Calculated properties

[r2SCAN] YHfB4 (P6/mmm): shear modulus = 209 GPa, tensile modulus = 468 GPa, Poisson ratio = 0.12, mass density = 7.88 g/cc, B = 207 GPa, universal anisotropy factor AU = 0.07
[r2SCAN] V4CuGaC2 (#187): shear modulus = 98.8 GPa, tensile modulus = 253 GPa, Poisson ratio = 0.28, mass density = 6.50 g/cc, B = 191 GPa, universal anisotropy factor AU = 0.03
[r2SCAN] Nb3MoMn2 (#123): shear modulus = 56.4 GPa, tensile modulus = 149 GPa, Poisson ratio = 0.32, mass density = 8.46 g/cc, B = 138 GPa, universal anisotropy factor AU = 0.98
[r2SCAN] MoNi5Zn4 (#123): shear modulus = 83.9 GPa, tensile modulus = 219 GPa, Poisson ratio = 0.30, mass density = 9.14 g/cc, B = 185 GPa, universal anisotropy factor AU = 1.2
[r2SCAN] Cu2SiS3 (Cmc21): shear modulus = 39.7 GPa, tensile modulus = 104 GPa, Poisson ratio = 0.30, mass density = 3.99 g/cc, B = 88.1 GPa, universal anisotropy factor AU = 0.26 [measured: density = 3.81 g/cm³ (high-temperature form)]
[r2SCAN+rVV10] C25H32N2O7 (P1): shear modulus = 4.7 GPa, tensile modulus = 12.2 GPa, Poisson ratio = 0.29, mass density = 1.36 g/cc, B = 8.4 GPa, universal anisotropy factor AU = 2.6
[r2SCAN] Y4Pt (I4/m): shear modulus = 22.7 GPa, tensile modulus = 59.6 GPa, Poisson ratio = 0.31, mass density = 6.40 g/cc, B = 52.3 GPa, universal anisotropy factor AU = 3.6
[r2SCAN+rVV10] BaTi4Se8 (#166): shear modulus = 22.3 GPa, tensile modulus = 55.6 GPa, Poisson ratio = 0.25, mass density = 4.54 g/cc, B = 34.9 GPa, universal anisotropy factor AU = 1.7
[r2SCAN+rVV10] C16H22La2O14P4 (#2): shear modulus = 15.0 GPa, tensile modulus = 39.2 GPa, Poisson ratio = 0.31, mass density = 2.39 g/cc, B = 32.2 GPa, universal anisotropy factor AU = 1.2
[r2SCAN+rVV10] KErS2 (#166): shear modulus = 33.8 GPa, tensile modulus = 83.3 GPa, Poisson ratio = 0.23, mass density = 4.52 g/cc, B = 51.4 GPa, universal anisotropy factor AU = 0.54
[r2SCAN] Sc5Ga2Al (#140): shear modulus = 46.9 GPa, tensile modulus = 116 GPa, Poisson ratio = 0.24, mass density = 3.82 g/cc, B = 72.7 GPa, universal anisotropy factor AU = 0.82
[r2SCAN+rVV10] TlSbO3 (P-31c): shear modulus = 25.9 GPa, tensile modulus = 64.8 GPa, Poisson ratio = 0.25, mass density = 7.21 g/cc, B = 25.7 GPa, universal anisotropy factor AU = 3.6
[r2SCAN] quartz-type BAsO4 (#152): shear modulus = 65.7 GPa, tensile modulus = 157 GPa, Poisson ratio = 0.20, mass density = 4.00 g/cc, B = 85.3 GPa, universal anisotropy factor AU = 0.37 [measured: density = 4.004 g/cm³ (high-pressure trigonal, quartz type, calculated from X-ray cell); BAsO4 (I-4): bulk modulus = 49 GPa (powder, high-pressure X-ray diffraction)]
[r2SCAN] Ba(O2)3 (#15): shear modulus = 9.3 GPa, tensile modulus = 24.8 GPa, Poisson ratio = 0.33, mass density = 3.40 g/cc, B = 23.6 GPa, universal anisotropy factor AU = 4.4
[r2SCAN] V2GaC (P63/mmc): shear modulus = 132 GPa, tensile modulus = 321 GPa, Poisson ratio = 0.22, mass density = 6.48 g/cc, B = 189 GPa, universal anisotropy factor AU = 0.18 [measured: density = 6.39 g/cm³ (theoretical density from lattice parameters)]
[r2SCAN] Sr6Al7O16F (#122): shear modulus = 51.5 GPa, tensile modulus = 133 GPa, Poisson ratio = 0.29, mass density = 3.52 g/cc, B = 106 GPa, universal anisotropy factor AU = 0.09
[r2SCAN] Pb3ZrTi2O9 (Cm): shear modulus = 38.7 GPa, tensile modulus = 101 GPa, Poisson ratio = 0.30, mass density = 7.83 g/cc, B = 58.8 GPa, universal anisotropy factor AU = 7.1
[r2SCAN] Mn3B4 (#71): shear modulus = 183 GPa, tensile modulus = 439 GPa, Poisson ratio = 0.20, mass density = 6.07 g/cc, B = 241 GPa, universal anisotropy factor AU = 0.13 [measured: density = 6.12 g/cm³]
[r2SCAN] Ba2ZnB6O12 (#2): shear modulus = 22.4 GPa, tensile modulus = 57.8 GPa, Poisson ratio = 0.29, mass density = 3.82 g/cc, B = 32.2 GPa, universal anisotropy factor AU = 4.4
[r2SCAN+rVV10] LaY4As5 (#12): shear modulus = 54.3 GPa, tensile modulus = 133 GPa, Poisson ratio = 0.22, mass density = 5.67 g/cc, B = 80.5 GPa, universal anisotropy factor AU = 0.58
[r2SCAN+U] LiCrMo2O8 (#2): shear modulus = 32.1 GPa, tensile modulus = 82.0 GPa, Poisson ratio = 0.28, mass density = 4.03 g/cc, B = 47.6 GPa, universal anisotropy factor AU = 2.5
[r2SCAN+rVV10] C6H5Cl3Se (#2): shear modulus = 6.5 GPa, tensile modulus = 16.6 GPa, Poisson ratio = 0.29, mass density = 2.16 g/cc, B = 12.8 GPa, universal anisotropy factor AU = 1.1
[r2SCAN+rVV10] Ho7PtI12 (#148): shear modulus = 16.5 GPa, tensile modulus = 40.7 GPa, Poisson ratio = 0.23, mass density = 6.68 g/cc, B = 25.4 GPa, universal anisotropy factor AU = 0.16 [measured: density = 6.452 g/cm³ (single crystal, 293 K, X-ray density, single-crystal X-ray diffraction)]
[r2SCAN] CaLaS2 (#123): shear modulus = 43.8 GPa, tensile modulus = 109 GPa, Poisson ratio = 0.25, mass density = 4.12 g/cc, B = 73.2 GPa, universal anisotropy factor AU = 1.0